Calculations on AlSiCN (P3m1) with r2SCAN yield a formation energy of -0.9 eV per atom.
With r2SCAN+rVV10, we obtain for the (1 1 0) facet of Ga2Te5 (gallium telluride) (I4/m, tetragonal) an ionization energy of 5.2 eV.
With r2SCAN with the gap of HSE06, with independent particles, we obtain for Ag6Br7ClO2Y2 (P4mm, tetragonal) a film's extinction coefficient k at 193 nm of 1.12 and a film's refractive index n at 193 nm of 2.20.
Calculations on CaNb2O6 (Pbcn) with HSE06 yield a computed least direct gap of 5.42 eV and a computed band gap with spin-orbit coupling of 5.33 eV.
Calculations on the (1 0 0) facet of CdSc2O4 (cadmium scandium oxide) (Pnma, orthorhombic) with r2SCAN yield a surface energy of 1.1 J/m².
With r2SCAN+rVV10, we obtain for ordered InAs0.2P0.8 (Cmc2_1, orthorhombic) a computed band gap of 0.9 eV.
Calculations on a FOY(1 2 2) slab (P4/n, tetragonal) with r2SCAN yield a surface energy of 1.0 J/m².
With r2SCAN+rVV10, we obtain for AsCl6Rb (F-43m, cubic) a volume of 29 Å³ per atom.
Calculations on the (031) surface of Ca2LaTi3N6 (Pmmn) with r2SCAN yield a surface energy of 1.3 J/m².
With HSE06+D3, we obtain for ZnAlNOF6 (Ima2) a computed least direct gap of 3.89 eV, a density of 3.11 g/cm³ and an energy above competing phases of -2 meV/atom.
Calculations on O1-NiO2 with AMSET without the carriers' screening of phonons (r2SCAN's bands fitted to HSE06's, with spin-orbit coupling) yield a share of polar phonons in the pure crystal's scattering of electrons at 600 K of 85 %, a ratio of the best axis's peak power factor with electrons at 600 K by AMSET to the worst axis's at that doping of 1.7, a peak power factor with electrons at 600 K by AMSET along the best axis of 53.7 μW/(cm K²), a conductivity with 10¹⁹ electrons per cm³ at 600 K by AMSET of 46 S/cm and a mobility with 10¹⁹ electrons per cm³ at 600 K by AMSET of 29 cm²/(V s).
Calculations on the (210) surface of FeAlN2 (Pna21) with r2SCAN yield a surface energy of 2.1 J/m².
Calculations on VIrGe (vanadium iridium germanide) (F-43m, cubic) with HSE06 yield a volume of 16 Å³ per atom.
Calculations on ScSbO4 (Pmmm) with r2SCAN yield a formation energy of -2.4 eV per atom.
With r2SCAN with the gap of HSE06, with independent particles, we obtain for TlGa3Al4I16 (P2) (gap: HSE06, wavelength: 193, period: 100, width: 30, height: 150) a film's refractive index n at 193 nm of 2.13 and a film's extinction coefficient k at 193 nm of 1.25.
As measured, In0.2Al0.8N (alloy, P63mc) has a band gap of 4.44 eV (film, in the basal plane, 300 K, spectroscopic ellipsometry). Calculations on ordered In0.2Al0.8N (I-4, tetragonal) with HSE06 yield a computed least direct gap of 4.15 eV.
Calculations on Na6Cu3Ti2GeO12 (C2/m) with r2SCANh (remark: the magnetic order is undecided) yield a magnetic moment of 0.1 μB per atom.
With r2SCAN, we obtain for B2 AlIr (Pm-3m, cubic) a magnetic moment of 0.0 μB per atom.
In the lab, HgSe (F-43m) shows a density of 8.25 g/cm³ (300 K). Calculations on wurtzite HgSe (spin-restricted) with HSE06+D3 yield a density of 8.22 g/cm³.
Calculations on As2MgO8Ti (Cmm2, orthorhombic) with DD-r2SCANH with spin-orbit coupling yield an excess of the least direct gap over the band gap by DD-r2SCANH of 0.07 eV.
With r2SCAN+rVV10, we obtain for NbSe2I2 (C2/m) (temperature: 300) a lattice thermal conductivity along c at 300 K by the Boltzmann equation in r2SCAN of 0.98 W/(m K).
With HSE06, we obtain for Mg2SnTa2O9 (magnesium tin tantalum oxide) (R-3c, rhombohedral) a volume of 11 Å³ per atom.
Calculations on PSe (P2_1/c, monoclinic) with r2SCAN+rVV10 yield a volume of 26 Å³ per atom.
Calculations on RhSi2 (rhodium silicide) (Fm-3m, cubic) with PBEsol yield a magnetic moment of 0.0 μB per atom.
Calculations on B2C2LiNa (P-6m2, hexagonal) with r2SCAN yield a volume of 9 Å³ per atom.
Calculations on BaPdCu (P-6m2) with r2SCAN+rVV10 yield a density of 6.93 g/cm³, a cohesive energy of 3.90 eV/atom and a states at Fermi level of 0.362 per eV per atom.
With r2SCAN, we obtain for a BaGa3Ge15In5Sr3(10-14) slab (R3, rhombohedral) (remark: perhaps lowered by a distortion) a surface energy of 0.7 J/m².
With r2SCAN+rVV10, we obtain for TlCuSe4 (Pna21) a lattice thermal conductivity along a at 300 K by the Boltzmann equation in r2SCAN of 0.25 W/(m K), a lattice thermal conductivity along b at 300 K by the Boltzmann equation in r2SCAN of 0.21 W/(m K), a lattice thermal conductivity along c at 300 K by the Boltzmann equation in r2SCAN of 0.50 W/(m K), a free path beyond which half of the heat is carried at 300 K by the Boltzmann equation in r2SCAN of 3.5 nm, a mean lattice thermal conductivity with one isotope of each element at 300 K by the Boltzmann equation in r2SCAN of 0.32 W/(m K) and a share of the heat-carrying phonons' scattering that is by four-phonon collisions at 300 K by the Boltzmann equation in r2SCAN of 14.0 %.
Calculations on AgK3Mo3O12W (R-3m, rhombohedral) with r2SCAN yield a magnetic moment of 0.0 μB per atom.
Calculations on NaTl2BiF6 (sodium thallium bismuth fluoride) (C2/c, monoclinic) with HSE06 yield a computed least direct gap of 5.32 eV.
With r2SCAN, we obtain for CsCd2AlTe4 (P3121) a computed band gap of 1.4 eV.
With r2SCAN, we obtain for Rh3Sn2Bi intermetallic (P6/mmm, hexagonal) a shear modulus of 75 GPa and a Young's modulus of 190 GPa.